Mg3HfIr8 (P3m1) was studied in r²SCAN (remark: doubtful: it includes the strain energy of another functional's geometry), where its energy of formation equals -0.46 eV per atom.

Y2MnRu2 (Immm) was studied in MACE-MPA-0 (machine-learned potential), where its volume equals 20.2 Å³ per atom.

NbAl2 (P6422) was studied in HSE06, where its volume equals 16.8 Å³ per atom.

Within PBEsol, TiCoCuZn (F-43m) (remark: without LO-TO splitting) is found to have a top optical phonon of 267 cm⁻¹.

Within r²SCAN, Mg5S3Te2 (Immm) is found to have a theoretical band gap of 0.85 eV.

Ca2MgCo2 (Immm) was studied in HSE06 (remark: doubtful: the run may have ended in a false, metastable or unconverged electronic or spin state), where its lowest optical phonon at the zone centre (negative if imaginary) equals -356.8 cm⁻¹.

A two-dimensional structure of CrOCl (-1% uniaxial strain in its plane, at right angles to a shortest lattice vector) was studied in HSE06, where its largest spin moment on one atom equals 2.910 μB.

Within PET-MAD-S 1.6 (machine-learned potential), KRb5Ag2Br4 (C2/m) (remark: without LO-TO splitting) is found to have a top optical phonon of 99 cm⁻¹.

SiGe3N4O2 (P1) (+4.5% biaxial strain in the (001) plane) was studied in GW (G0W0@HSE06), where its theoretical band gap equals 5.32 eV.

Within PBEsol, Co3Ni (R-3m) (+3% biaxial strain in the (0001) plane) is found to have a strain normal to the (0001) plane of -1.667 %.

Cs3K2AuP2 (R-3m) was studied in HSE06, where its density equals 4.342 g/cm³, its mean distance to the nearest neighbour equals 3.101 Å, its lattice constant a equals 5.993 Å, its lattice constant c equals 27.14 Å and its mean distance from the P site to its first shell of neighbours equals 2.421 Å.

Within r2SCAN+rVV10, BaRh2Ge2 (I4/mmm) (remark: doubtful: it includes the strain energy of another functional's geometry) is found to have an energy of formation of -0.83 eV per atom.

Ag4SeF2 (I4/mmm) was studied in rev-vdW-DF2, where its energy of formation equals -0.49 eV per atom.

Within LDA, Pt3PdTe8 (R-3m) is found to have a density of states within about 0.4 eV of the Fermi level of 0.393 states/eV per atom.

Within HSE06, Ti4Ru2NiAl9 (P4mm) is found to have a volume of 14.7 Å³ per atom.

Ta2Si (I4/mcm) (+0.8% uniaxial strain along [110]) was studied in rev-vdW-DF2, where its density of states within about 0.2 eV of the Fermi level equals 0.556 states/eV per atom.

Zr3CuN (Cmcm) was studied in r²SCAN, where its energy of formation equals -0.96 eV per atom.

Mo2SSe2Te (P3m1) (+3% biaxial strain in the (0001) plane) was studied in r2SCAN+rVV10, where its energy relative to the unstrained cell equals 23.57 meV/atom and its mean in-plane stress, positive in tension equals 5.876 GPa.

FeRu3 (I4/mmm) was studied in PBEsol+DMFT (remark: not the ground state), where its largest lasting moment of a d shell in the paramagnet equals 1.187 μB, its largest instantaneous moment of a d shell equals 2.188 μB and its mass enhancement of the quasiparticles equals 1.817.

Experiment gives unstrained MgSiP2 (chalcopyrite, I-42d) a band gap of 2.34 eV (UV-vis-NIR transmittance). Within LDA, chalcopyrite MgSiP2 (-3% uniaxial strain along [110]) is found to have a theoretical band gap of 1.32 eV.

Within SG4, TiNiCu2 (P21/m) (+1% biaxial strain in the (001) plane) is found to have a density of states within about 0.2 eV of the Fermi level of 0.683 states/eV per atom.

Within GFN1-xTB (tight binding), Cu4CdHgCl8 (Amm2) is found to have a volume of 24.5 Å³ per atom.

orthorhombic SrCuO2 (at 10 GPa) was studied in SG4, where its density of states within about 0.2 eV of the Fermi level equals 0.168 states/eV per atom.

As measured, unstrained In2Si2O7 (C2/m) has a volume of 11.89 Å³/atom (300 K, diffraction). In2Si2O7 (P21/m) (+1.5% uniaxial strain along [100]) was studied in PET-OMat-S (machine-learned potential), where its volume equals 12.3 Å³ per atom.